LDA gives HfTa3Si4 (Pmma) (at 6 GPa) an electronic density of states near the Fermi level (within about 0.4 eV) of 0.408 states/eV per atom.
PBE predicts that Sr3NbTi2O9 (P4/mmm, #123) has a cell length a of 3.987 angstrom, a cell length c of 11.96 angstrom, a D_calc of 5.202 g cm⁻³ and an average nearest-neighbor distance ⟨d_NN⟩ of 2.135 angstrom.
PBE+D3(BJ) gives WNbS4 (P-6m2, #187) a volume per atom of 18.0 Å³/atom.
PET-MAD-S 1.6 (machine-learned potential) gives TlInBi2 (P4/mmm, #123) a stiffness matrix element C11 of 24.47 GPa, a stiffness matrix element C12 of 33.30 GPa, a stiffness matrix element C13 of 20.11 GPa, a stiffness matrix element C33 of 38.88 GPa and a stiffness matrix element C44 of 5.31 GPa.
PET-OMat-S (machine-learned potential) predicts that a 2D sheet of ScSbSeTe2 has a min. optical phonon freq. at Γ (imag. as negative) of 50.54 cm^-1.
PET-OMAD-S (machine-learned potential) gives Pb2SbTaO6 (P4/mmm) (at 8 GPa) a volume per atom of 13.4 Å³/atom.
SevenNet-0 (machine-learned potential) predicts that ordered V3Sn0.5Ge0.5 (Pm-3, #200) has an incompressibility of 163 GPa.
SevenNet-0 (machine-learned potential) predicts that ThPd2Ge2 (I4/mmm) has a stiffness matrix element C44 of 12.88 GPa, a ν_H of 0.427, a speed of sound (longitudinal, polycrystalline) of 3.831 km/s, a transverse elastic wave velocity in the polycrystal of 1.369 km/s and a θ_D^el of 172.6 K.
LAK gives Mg4GeHfO8 (P3m1, #156) (remark: doubtful: it includes the strain energy of another functional's geometry) an enthalpy of formation of -2.85 eV per atom.
LDA (VWN) predicts that Co3NiCu3Zn (P-6m2) has a net magnetic moment μ of 0.60 Bohr magnetons per atom.
GFN1-xTB (tight binding) gives GeSi5N8 (Pm) (-3% biaxial strain in the (001) plane) an electron effective mass m* of 0.78 mₑ.
r²SCAN predicts that YTaO4 (yttrium tantalate) (P-4m2, #115) has a cell length a of 3.568 angstrom, a cell length c of 5.385 angstrom, a D_calc of 8.085 g cm⁻³, an average nearest-neighbor distance ⟨d_NN⟩ of 2.099 angstrom and a min. NN distance for Ta of 2.022 angstrom. Experimentally, YTaO4 (phase not stated) has a density of 7.5 g/cm³ (Nb-activated phosphor).
PBE gives LuPd2 (I4/mmm) an enthalpy of formation of -0.78 eV per atom.
revTPSS gives W (tungsten) (Im-3m, #229) a volume per atom of 15.5 Å³/atom. In the lab, it shows a volume of 15.85 Å³/atom (298 K, diffraction).
PET-OMat-S (machine-learned potential) gives TaSiC2 (P63mc, #186) an enthalpy of formation of 0.08 eV per atom.
LDA predicts that a 2D sheet of Bi2AsSb3Se4Te5 (uniaxially strained by -1.2% along a shortest lattice vector) has an in-plane strain perpendicular to the loading direction of 0.290 %.